CoPtRu2Al4 (space group P4mm), using the CoPtNi2Al4 cell parameters
functional: hybrid DFT (HSE06)
electronic density of states near the Fermi level (within about 0.2 eV): 0.279 states/eV per atom

C18H4Cl4N4S4 (space group P-1)
functional: rVV10
V/N: 13.4 Å³/atom
measured: volume = 13.47 Å³/atom (93 K, diffraction)

MnCoPd2Ni8 (space group I4mm)
functional: MACE-MPA-0 (machine-learned potential)
V/N: 11.9 Å³/atom

V3Ru2 (space group P4/mmm), -2% (110) biaxial strain
functional: WC
electronic density of states near the Fermi level (within about 0.2 eV): 1.090 states/eV per atom

Mn2HgS2Te (space group I-4m2)
functional: PET-OMat-S (machine-learned potential)
remark: not the ground state
V/N: 26.7 Å³/atom

Nb2WCo4Ag (space group Pmmm), [100] axis strained uniaxially by +1.5%
functional: DFT (r2SCAN)
a: 3.784 angstrom
cell length b: 3.802 angstrom
c-axis length: 7.472 angstrom
crystal density: 11.02 g cm⁻³
mean NN distance: 2.580 angstrom
shortest Co–X distance (X in the first shell): 2.525 angstrom

Ti5Ru3 (space group P4/mmm)
functional: hybrid DFT (HSE06)
remark: doubtful: it includes the strain energy of another functional's geometry
formation energy: -0.75 eV per atom

Co2NiIn3 (space group I4/mmm), I4/mmm ordered phase, 67% dissimilar pairs
functional: MACE-MPA-0 (machine-learned potential)
bulk modulus B: 124 GPa

cubic perovskite barium zirconate, -3% (110) biaxial strain
functional: DFT (PBEsol)
hole effective mass m_h* harmonically averaged over directions: 1.226 m_0
E(ε) − E(0): 28.41 meV atom⁻¹
average in-plane stress (σ_xx + σ_yy)/2 (tensile > 0): -10.91 GPa

Mg4Zn3CdS8 (space group C2)
functional: DFT (PBEsol)
hole effective mass m_h* harmonically averaged over directions: 0.514 m_0

15R-zinc sulphide, [0001] axis strained uniaxially by +1.5%
functional: hybrid DFT (HSE06)
m_e*: 0.20 m_0
measured: unstrained ZnS (phase not stated): electron mass = 0.27 m_e (300 K, zincblende and wurtzite not distinguished)

Mo2VSe6 (space group C2/m)
functional: optB88-vdW
calculated VBM–CBM gap: 0.00 eV

Ge3Si2C (space group P3m1)
functional: SevenNet-0 (machine-learned potential)
remark: doubtful: it relaxed to a cell whose proportions differ from the given one's by over 8%
minimum optical phonon frequency ω_min at the Γ point (imaginary modes negative): 55.48 1/cm

Ba6Bi3Se2 (space group I4/mmm)
functional: DFT-LDA
V/N: 43.2 Å³/atom

ScP (space group P63/mmc)
functional: DFT (PBEsol)
minimum optical phonon frequency ω_min at the Γ point (imaginary modes negative): 171.9 1/cm

CsLiOsO4 (space group I-4)
functional: DFT (PBEsol)
remark: doubtful
orientationally averaged electronic relative permittivity ε_r,∞: 3.097
directionally averaged long-wavelength refractive index: 1.760

wurtzite gallium phosphide (space group P63mc)
functional: DFT (PBEsol)
hole effective mass m_h* harmonically averaged over directions: 0.257 m_0
measured: GaP (F-43m): hole mass = 0.67 m_e (300 K)

Ca2CdPBi (space group Cmc21), [100] axis strained uniaxially by -2.25%
functional: GAM
E(ε) − E(0): 2.989 meV atom⁻¹
axial stress under uniaxial loading (tensile positive): -1.366 GPa

Al4GaN4As (space group I-4m2), +3% [001] uniaxial strain, lateral dimensions fixed
functional: DFT (r2SCAN)
mean NN distance: 1.988 angstrom
shortest As–X distance (X in the first shell): 2.386 angstrom
longest As–neighbour distance in the first coordination sphere: 2.386 angstrom

NbVN2 (space group Pmm2), +1.5% [010] uniaxial strain, lateral dimensions fixed
functional: DFT (r2SCAN)
calculated VBM–CBM gap: 0.00 eV

Sc5Pt4Mg (space group P4/mmm)
functional: MACE-MPA-0 (machine-learned potential)
elastic constant C44: 48.42 GPa
Hill-averaged Poisson ratio: 0.328
polycrystalline longitudinal sound velocity: 3.784 km/s
v_t (polycrystal): 1.913 km/s
θ_D from elastic constants: 239.8 K

Magnéli phase V9O17, -0.75% (001) biaxial strain
functional: r2SCAN-L
magnetic moment: 0.42 Bohr magnetons per atom

Ba3PbW2O6F8 (space group P1)
functional: PET-OMat-S (machine-learned potential)
minimum optical phonon frequency ω_min at the Γ point (imaginary modes negative): 39.01 1/cm

RbLiZnS2 (space group I-4m2)
functional: DFT (r2SCAN)
elastic constant C33: 53.19 GPa
elastic constant C44: 15.79 GPa
Hill-averaged Poisson ratio: 0.235
polycrystalline longitudinal sound velocity: 4.289 km/s
v_t (polycrystal): 2.525 km/s
θ_D from elastic constants: 299.2 K

Al6N2P3As (space group Cm)
functional: PET-OMat-S (machine-learned potential)
Voigt–Reuss–Hill shear modulus: 55.16 GPa
VRH-averaged elastic modulus E: 139.1 GPa
Hill-averaged Poisson ratio: 0.261
empirically estimated Vickers hardness: 8.330 GPa
polycrystalline longitudinal sound velocity: 7.679 km/s
v_t (polycrystal): 4.367 km/s

SrVF6 (space group R-3m), collinear AFM, moments changing sign from one (10-11) plane to the next
functional: DFT (PBEsol)
maximum site-projected spin moment: 0.934 μB
ΔE with respect to the FM-initialized state: -1.09 meV per V atom

HfTiIr4Zn2 (space group I4mm)
functional: PET-OMat-S (machine-learned potential)
formation energy: -0.67 eV per atom

MgHf2C (space group R3m)
functional: PBEsol+SOC
electronic density of states near the Fermi level (within about 0.2 eV): 0.613 states/eV per atom

Lu4ScGa5 (space group P4/mmm)
functional: DFT (r2SCAN)
crystal density: 8.884 g cm⁻³
mean NN distance: 2.970 angstrom
a: 3.442 angstrom
c-axis length: 17.25 angstrom
mean bond length between the Ga site and its 12 nearest neighbours: 3.127 angstrom

SnGe (space group P63/mmc)
functional: GFN1-xTB (tight binding)
remark: doubtful: it relaxed to a cell whose proportions differ from the given one's by over 8%
ΔE relative to Amm2: 56.18 meV atom⁻¹

Fr2AsOF5 (space group I4mm), [110] axis strained uniaxially by -0.8%
functional: MVS
m_e*: 0.69 m_0

silver indium selenide (AgInSe2) (space group P42/m)
functional: AM05
m_e*: 0.42 m_0